{"compound": "CdI2-type SiS2", "space_group": "P-3m1", "experimental value": "SiS2 (I-42d): volume = 21.34 Å³/atom (diffraction)", "method": "vdW-DF2", "cell volume per atom [Å³/atom]": 20.3}
{"compound": "Cr1 Fe3 Nb2", "space_group": "P63/mmc, #194", "system": "uniaxially strained by +1.2% along [0001]", "method": "PBEsol", "total magnetic moment per atom [Bohr magnetons per atom]": 0.30}
{"compound": "Mn1 Na2 Sn1 Te4", "space_group": "P-4, #81", "method": "HSE06", "reflectance R at λ = 589 nm [%]": 26.79, "refractive index at a wavelength of 589 nm": 2.979, "optical constant k at λ = 589 nm": 0.666, "refractive index at a wavelength of 193 nm": 1.827, "optical constant k at λ = 193 nm": 1.988}
{"compound": "Au1 Cu1 Ge2 Sr1", "space_group": "I-4m2, #119", "method": "r2SCAN", "formation energy [eV atom⁻¹]": -0.46}
{"compound": "Co1 O6 W1 Y2", "space_group": "R-3, #148", "system": "spin-paired calculation", "method": "HSE06", "electronic density of states near the Fermi level (within about 0.2 eV) [states/eV per atom]": 0.304}
{"compound": "Br1 C1 I1 N1 P1 Sr2", "space_group": "Pm, #6", "method": "PBEsol", "formation energy [eV atom⁻¹]": -1.17}
{"compound": "Ag3 Cu1 In2", "space_group": "Amm2, #38", "method": "SevenNet-l3i5 (machine-learned potential)", "softest optical mode frequency at q = 0 (negative if unstable) [cm⁻¹]": 43.26}
{"compound": "Ag2 Mg1 S2 Se2 Si1", "space_group": "C2, #5", "method": "PBEsol", "cell volume per atom [Å³/atom]": 22.7}
{"compound": "Al4GaN4As", "space_group": "I-4m2", "system": "+3% uniaxial strain along [001]", "method": "PET-MAD-S 1.6 (machine-learned potential)", "elastic strain energy [meV per atom]": 5.280, "uniaxial tensile stress (negative in compression) [GPa]": 4.593}
{"compound": "Co1 Ga2 Hf6", "space_group": "P-62m, #189", "method": "r2SCAN", "remark": "doubtful: two programs disagree under PBEsol", "optical constant k at λ = 589 nm": 2.547, "optical constant k at λ = 193 nm": 2.050}
{"compound": "ScIrCoB2", "space_group": "I-4m2", "method": "r2SCAN", "elastic constant C33 [GPa]": 302.5, "elastic constant C44 [GPa]": 125.5, "Poisson's ratio (Voigt–Reuss–Hill average)": 0.244, "longitudinal acoustic velocity (polycrystalline average) [km/s]": 6.324, "transverse sound velocity v_t of the polycrystalline aggregate [km/s]": 3.681, "Debye temperature from elastic wave velocities [K]": 542.6}
{"compound": "Nb2VCr", "space_group": "P4/mmm", "method": "MACE-MPA-0 (machine-learned potential)", "Hill shear modulus [GPa]": 28.16, "polycrystalline Young's modulus (Hill) [GPa]": 80.60, "elastic constant C11 [GPa]": 329.9, "elastic constant C12 [GPa]": 128.1, "elastic constant C13 [GPa]": 132.0, "elastic constant C33 [GPa]": 312.5}
{"compound": "Al4 As1 N1 P2", "space_group": "Pm, #6", "method": "PBEsol", "Hill shear modulus [GPa]": 47.45, "polycrystalline Young's modulus (Hill) [GPa]": 122.1, "Poisson's ratio (Voigt–Reuss–Hill average)": 0.286, "H_V (empirical estimate) [GPa]": 7.164, "longitudinal acoustic velocity (polycrystalline average) [km/s]": 7.273, "transverse sound velocity v_t of the polycrystalline aggregate [km/s]": 3.979}
{"compound": "C2 N4 O4 S3", "space_group": "C2/c, #15", "system": "-1% (001) biaxial strain", "method": "HSE06+D3", "longest N–neighbour distance in the first coordination sphere [Å]": 1.563, "(001) out-of-plane strain [%]": 0.573}
{"compound": "Rb2TeSeS4", "space_group": "P1", "method": "mTASK", "remark": "doubtful", "harmonic average of the effective mass of holes over crystal directions [m₀]": 1.407}
{"compound": "Bi1 Cs1 Cu1 Tl1", "space_group": "R3m, #160", "method": "LDA", "cell volume per atom [Å³/atom]": 32.2}
{"compound": "ordered Mg0.25Zn0.75S", "space_group": "P3m1, #156", "method": "vdW-DF-cx", "cell volume per atom [Å³/atom]": 20.9}
{"compound": "Sn4C2TeSe", "space_group": "P-6m2", "method": "SevenNet-l3i5 (machine-learned potential)", "remark": "doubtful: it relaxed to a cell whose proportions differ from the given one's by over 8%", "bulk modulus B [GPa]": 49}
{"compound": "Ni3 O6 Pt1", "space_group": "R3, #146", "method": "r2SCAN", "remark": "not the ground state", "harmonic average of the effective mass of holes over crystal directions [m₀]": 0.912, "max. atomic spin moment m_s [μB]": 1.572}
{"compound": "Ni4 Sb1 Sn3", "space_group": "C2/m, #12", "method": "PBEsol", "cell volume per atom [Å³/atom]": 16.7}
{"compound": "Au2 Hf1 S2 Se1", "space_group": "C2/m, #12", "method": "HSE06", "theoretical minimum direct band gap [eV]": 1.177}
{"compound": "Mn2Co3Ga", "space_group": "Cmmm", "method": "PET-OMat-S (machine-learned potential)", "remark": "without LO-TO splitting", "top zone-centre optical mode [cm⁻¹]": 281}
{"compound": "H11 N1 O2 Si4 Te1", "space_group": "Pmn21, #31", "method": "PBE0-1/3+SOC", "theoretical minimum direct band gap [eV]": 5.505}
{"compound": "Co2 Cu3 In5", "space_group": "P3m1, #156", "method": "r2SCAN", "total magnetic moment per atom [Bohr magnetons per atom]": 0.29}